zinc-blende Ge<sub>0.5</sub>Si<sub>0.5</sub> by r2SCANh => theoretical least direct gap 2.70 eV, theoretical band gap with spin-orbit coupling 1.12 eV, density 3.95 g/cm³, energy above competing phases 11 meV/atom; vs observed: Ge0.5Si0.5 (alloy, amorphous): optical gap = 1.45 eV (film, hydrogenated a-Si,Ge:H, about 50 at.% Ge, glow discharge, Tauc plot)
CsLaTe<sub>2</sub> (R-3m, rhombohedral) by HSE06 => theoretical band gap 2.21 eV
NaAgGa<sub>2</sub>O<sub>4</sub> (I-4, tetragonal) by HSE06 => volume 13.4 Å³/atom
λ-LaBO<sub>3</sub> by r2SCAN+rVV10 => density 5.37 g/cm³, energy above competing phases -81 meV/atom, cohesive energy 7.18 eV/atom; vs observed: LaBO3 (high-temperature monoclinic, P21/m): density = 5.12 g/cm³ (X-ray density)
ScTaRu<sub>2</sub>(211) surface (Fm-3m, cubic) by PBEsol => work function 3.70 eV
wurtzite InP (P63mc) by a calculation of effective masses (r2SCAN on HSE06's structure, without spin-orbit coupling) => distance from the electrons' edge to the other spin's 0.00 eV, electrons' distance to the next band at their edge 0.41 eV, holes' least distance to the next band, among the states near their edge 0.00 eV, hole mass in the lightest direction 0.65 mₑ, hole mass in the heaviest direction 0.98 mₑ, distance from the holes' edge to the other spin's 0.00 eV; vs observed: InP (P63mc): hole mass = 0.25 m_e (nanostructure, in the basal plane, magneto-photoluminescence up to 29 T)
HfTe5 (Cmcm) by r2SCAN+rVV10 => width of the hyperbolic range of photon energy 0.00 eV, chroma C* 9, lightness L* 71, redness a* 4, yellowness b* 8, share of sunlight that a flat surface absorbs 53 %
RbAgHfTe<sub>3</sub> (P2<sub>1</sub>/m, monoclinic) by r2SCAN+rVV10 => lattice thermal conductivity in its best direction at 300 K by the Boltzmann equation in r2SCAN 1.64 W/(m K)
CuZn<sub>2</sub>AlTe<sub>4</sub> (I-42m, tetragonal) by r2SCAN, of the electrons alone, at long wavelengths => birefringence 0.005, refractive index 2.868
Sc4V2O9 (P-3c1) by r2SCAN+U (remark: without LO-TO splitting) => highest zone-center phonon frequency 700 cm-1
TbBiO<sub>3</sub> (R3c, rhombohedral) by HSE06 => formation energy -2.35 eV/atom
Ag2TiIn (Fm-3m) by Meep, on r2SCAN => wire-grid extinction ratio at 365 nm 35.5 dB, wire-grid transmittance at 365 nm 65 %